Simulation summary

[HSE06@PBE] SiSbAsO7 in P63, #173: calculated min. direct gap = 3.876 eV
[DFT-PBE] Mg2AsBr in R3m, #160, at 4 GPa: calculated min. direct gap = 0.233 eV
[HSE06@PBE] NbYO4 in Cmmm, #65, at 3 GPa: calculated min. direct gap = 4.506 eV; vs measured: NbYO4 (C2/c) at ambient pressure: optical gap = 4.3 eV (luminescence excitation spectrum)
[HSE06@PBE] InGaSe2 in P3m1, -1.5% uniaxial strain along [11-20]: calculated min. direct gap = 1.079 eV
[GLLB-SC] ZnMgSSe in P3m1, #156, at 3 GPa: calculated min. direct gap = 3.601 eV
[DFT-PBEsol] anatase-type ZrO2, +2% biaxial strain in the (001) plane: calculated min. direct gap = 3.909 eV; vs measured: unstrained ZrO2 (monoclinic, P21/c): smallest direct gap = 5.3 eV (electron energy loss spectroscopy)
[GW (G0W0 from PBEsol)] TiHf3O8 in P2/m, #10, at 3 GPa: calculated min. direct gap = 4.120 eV
[DFT-PBEsol] ZrHfS4 in I-4m2, #119: calculated min. direct gap = 0.621 eV
[HSE06@PBE] SnMg2Br6, nanosheet, +1.5% biaxial strain in its plane: calculated min. direct gap = 3.967 eV
[HSE06@PBE] Ag4Na4SeSTe2 in I4mm, #107, +1.2% biaxial strain in the (001) plane: calculated min. direct gap = 0.942 eV
[DFT (LDA)] GaAl2Sc3N6 in C2/m, #12: calculated min. direct gap = 0.646 eV
[DFT-PBE] GaInO3 in Cm, #8, +1% uniaxial strain along [010]: calculated min. direct gap = 1.139 eV; vs measured: unstrained GaInO3 (β-Ga2O3 type, C2/m): band gap = 3.3 eV (approximate)
[HSE06@PBE] CdZnSe2 in R3m: calculated min. direct gap = 1.588 eV; vs measured: CdZnSe2 (alloy, F-43m): band gap = 2.1 eV (experimental value quoted from Adachi's 2009 compilation)
[GLLB-SC] ScBiAl2O6 in I-42m, at 7.5 GPa: calculated min. direct gap = 4.977 eV
[SCAN] Ga2AlPAs2 in Cm, +1% biaxial strain in the (001) plane: calculated min. direct gap = 1.606 eV
[HSEsol] CsAuBr2Cl in Cm, +3.38% shear strain between [100] and [010] (remark: doubtful: the step to a band edge, which was taken from another method's bands, may not hold here): calculated min. direct gap = 0.657 eV
[DFT-PBEsol] In2Ga5P7 in R3m, +4.5% uniaxial strain along [1-100]: calculated min. direct gap = 0.564 eV
[DFT-HSE06] Ga2AsBi in P-4m2, #115, -2.25% biaxial strain in the (110) plane, other dimensions held: calculated min. direct gap = 0.180 eV
[PBE+D3(BJ)] GaLiF4 in R-3m, #166: calculated min. direct gap = 4.601 eV
[HSE06@PBE] ZnCdMg2O4 in Pm, #6, +3.38% shear strain between [001] and [010]: calculated min. direct gap = 2.724 eV
[HSE06@PBE] GeSi3O8 in P3m1, #156: calculated min. direct gap = 6.532 eV
[DFT-PBE] ZrS2, nanosheet, -1.5% uniaxial strain along a shortest lattice vector: calculated min. direct gap = 1.571 eV
[DFT (LDA)] Al3PAsSb in Cm, #8, on the lattice of Ga3PAsSb: calculated min. direct gap = 0.780 eV
[DFT-r2SCAN] AlS, nanosheet, on the lattice of GaS: calculated min. direct gap = 3.073 eV
[DFT-PBEsol] Cd4Zn3SeTe6 in Cm, #8: calculated min. direct gap = 0.711 eV
[HSE03] Pb2HfTiO6 in R3m: calculated min. direct gap = 4.003 eV
[DFT-PBE] InPO4 in Cmmm, #65: calculated min. direct gap = 0.783 eV
[PBE0] MnPS3 in C2/m, #12, +2% biaxial strain in the (001) plane: calculated min. direct gap = 3.556 eV, highest spin magnetic moment among all atomic sites = 4.427 Bohr magnetons; vs measured: unstrained MnPS3 (monoclinic layered, antiferromagnetic, C2/m): ordered moment = 4.43 μB (for Mn, neutron powder diffraction); unstrained MnPS3 (monoclinic, C2/m): optical gap = 3.0 eV
[DFT-PBE] open-framework Si (Si24): calculated min. direct gap = 0.592 eV; vs measured: smallest direct gap = 1.39 eV (powder, optical absorption edge)
[DFT-HSE06] Cr2YLaO6 in R3, #146, at 5 GPa: calculated min. direct gap = 4.522 eV, highest spin magnetic moment among all atomic sites = 2.791 Bohr magnetons
[DFT-PBE] BaFe2HfO6 in R3, -1% biaxial strain in the (10-10) plane: calculated min. direct gap = 0.937 eV
[DFT-HSE06] La2YScO6 in Amm2, at 5 GPa: calculated min. direct gap = 5.211 eV